First-principles data

GW (G0W0@r²SCAN) run on AgPdZr2F11 (C2/m) finished: calculated Eg^dir = 4.82 eV, Z_VBM = 0.77, quasiparticle renormalization factor Z at the CBM = 0.75
HSE06 run on monoclinic K2Fe(SO4)2·6H2O (#14) finished: calculated Eg^dir = 4.35 eV
HSE06 run on triclinic C24H36CoN2O8 (#1) finished: calculated Eg^dir = 4.89 eV
HSE06 run on monoclinic CaMnO2 (#11) finished: calculated Eg^dir = 4.06 eV
HSE06 run on trigonal BaTi(AsO4)2 (#147) finished: calculated Eg^dir = 4.78 eV, calculated band gap with SOC = 4.60 eV
GW (G0W0@r²SCAN) run on triclinic CsSb2S4 (#2) finished: calculated Eg^dir = 2.54 eV, Z_VBM = 0.75, quasiparticle renormalization factor Z at the CBM = 0.78, calculated band gap with SOC = 2.12 eV, calculated direct band gap with SOC = 2.52 eV [lab value: band gap 2.05 eV (experimental gap quoted from McCarthy and Kanatzidis)]
HSE06 run on trigonal CaBiIrO6 (#163) finished: calculated Eg^dir = 0.19 eV
HSE06 run on triclinic MgMo2O2(PO4)2 (#1) finished: calculated Eg^dir = 1.97 eV
HSE06 run on monoclinic Cs3NpF7 (#8) finished: calculated Eg^dir = 4.27 eV
r²SCAN run on cubic Ba2PtTiO6 (#225) finished: calculated Eg^dir = 1.27 eV, calculated band gap with SOC = 1.18 eV
HSE06 run on monoclinic Li2PuSe3 (#12) finished: calculated Eg^dir = 1.30 eV
HSE06 run on rhombohedral AmOF (#166) finished: calculated Eg^dir = 3.52 eV
HSE06 run on BaRuOF4 (Pbcm) finished: calculated Eg^dir = 2.02 eV
HSE06 run on monoclinic AgAmBr6 (#12) finished: calculated Eg^dir = 0.55 eV
HSE06 run on trigonal Ca3Rh2H12 (#164) finished: calculated Eg^dir = 4.15 eV, calculated band gap with SOC = 3.80 eV
r²SCAN run on orthorhombic Ga4Sb2O9 (#55) finished: calculated Eg^dir = 3.35 eV, calculated band gap with SOC = 3.27 eV
r²SCAN+U run on monoclinic BaSrCoO4 (#11) finished: calculated Eg^dir = 1.97 eV
r²SCAN+rVV10 run on FrMg4Sb3 (P4/mmm) finished: calculated Eg^dir = 1.39 eV, calculated band gap with SOC = 1.01 eV, calculated direct band gap with SOC = 1.19 eV
HSE06 run on SnReO4Cl (Pmn21) finished: calculated Eg^dir = 3.61 eV, calculated band gap with SOC = 3.55 eV, calculated direct band gap with SOC = 3.55 eV
HSE06 run on MnSbO4 (Pnc2) finished: calculated Eg^dir = 1.78 eV, calculated band gap with SOC = 1.78 eV
HSE06 run on Rb3NiO3 (C2/m) finished: calculated Eg^dir = 2.93 eV
HSE06 run on CsLa2CuSeS3 (Cmcm) finished: calculated Eg^dir = 1.92 eV, calculated band gap with SOC = 1.85 eV
HSE06 run on monoclinic Sr2Cu2NpS5 (#12) finished: calculated Eg^dir = 1.85 eV
HSE06 run on triclinic LaCrRuO6 (#2) finished: calculated Eg^dir = 2.21 eV